* tetragonal HfTiGe (I4/mmm, no. 139): PBEsol+DMFT max. long-lived d moment (PM state) 0.317 Bohr magnetons, maximum instantaneous local moment of a d shell 1.662 Bohr magnetons, QP mass enhancement 1.260
* tetragonal HfTi4N5 (I4/mmm, no. 139): PBEsol volume per atom 10 Å^3/atom
* cubic PtIn2 (Fm-3m, no. 225), (3 1 1) surface, 7.7 Å thick film: PBEsol electron work function 4.4 eV
* tetragonal LaVO4 (I41/amd, no. 141), Se_V, 1/8 substitution: LDA (remark: doubtful: it includes the strain energy of another functional's geometry) substitution energy E_sub 8.7 eV
* orthorhombic BiF2Cl (Cmcm, no. 63), (0 0 1) surface, 10.8 Å thick film: HSEsol CBM depth below vacuum 4.4 eV
* CuGePS (R3m), (11-20) surface, 9.3 Å film: r2SCAN average nearest-neighbor distance ⟨dNN⟩ 2.231 Å, slab thickness between the outermost nuclei 8.042 Å, smallest interatomic separation 2.161 Å
* tetragonal Hf4O5 (I4/m, no. 87): LDA (remark: doubtful: it includes the strain energy of another functional's geometry) enthalpy of formation -3.0 eV per atom
* tetragonal K5AuI4 (I4/mmm, no. 139), (1 1 0) surface, 13.9 Å thick film: r2SCAN surface energy 0.1 J m⁻²
* monoclinic InSbTe4 (C2/m, no. 12), (0 1 0) surface, 8.6 Å thick film: PET-OMAD-S (machine-learned potential) surface energy 0.3 J m⁻²
* trigonal H2P2ZrO6 (P-3, no. 147), 2D form, number of layers: 2: rVV10 cleavage energy 0.3 J m⁻²
* BaAgZn2 (R-3m), neutral B interstitial, 32-atom cell: r2SCAN largest displacement of a host atom 1.102 Å
* MgPd5Te (P4/mmm), neutral Pd-on-Te antisite, 28-atom cell: r2SCAN+SOC electronic density of states near the Fermi level (within about 0.4 eV) 0.595 states/eV per atom
* tetragonal TiNi2Si2 (P4/nmm, no. 129), (1 0 0) surface, 7.1 Å thick film: PBEsol surface energy 2.2 J m⁻²
* tetragonal Ca5Mg4Y (P4/mmm, no. 123), (1 0 1) surface, 3.8 Å thick film: r2SCAN surface energy 0.7 J m⁻²
* monoclinic Nb5V (C2/m, no. 12), (1 0 0) surface, 4.8 Å thick film: HSE06 computed bandgap energy 0.0 eV
* Ta4Al3 (P6/mmm): HSEsol electronic density of states near the Fermi level (within about 0.4 eV) 0.582 states/eV per atom
* monoclinic KTlS (P21/m, no. 11), (1 0 0) surface, 5.6 Å thick film: HSE06 computed bandgap energy 2.2 eV
* Ru3Co4Ge2Si2 (P3m1), Pt substituting for Ru (7-fold site), 1 in 9: PET-OMat-S (machine-learned potential) substitution energy E_sub -0.5 eV
* tetragonal Sr2YTaO6 (I4/m, no. 87): HSE06 computed bandgap energy 5.4 eV; vs experiment: Sr2YTaO6 (P21/c): optical gap = 4.7 eV (at room temperature, from the onset of optical absorption)
* ThCr2Si2-type SrCo2Si2: HSE06 electronic density of states near the Fermi level (within about 0.2 eV) 0.207 states/eV per atom
* ZnIn2Se4 (P-42m), neutral Zn-on-In antisite, 28-atom cell, from the pure elements: vdW-DF3-opt2 (remark: doubtful: it includes the strain energy of another functional's geometry) formation energy 0.9 eV
* monoclinic Li2MgRuO4 (P2/m, no. 10), neutral v_Ru, relative to the pure elements, supercell of 32 atoms: r2SCAN formation energy 3.6 eV
* L12 FePd3: EAM (force field) volume per atom 14 Å^3/atom
* cubic La3Sb (Pm-3m, no. 221), Ge_Sb, 1/8 substitution: SG4 electronic density of states near the Fermi level (within about 0.4 eV) 1.185 states/eV per atom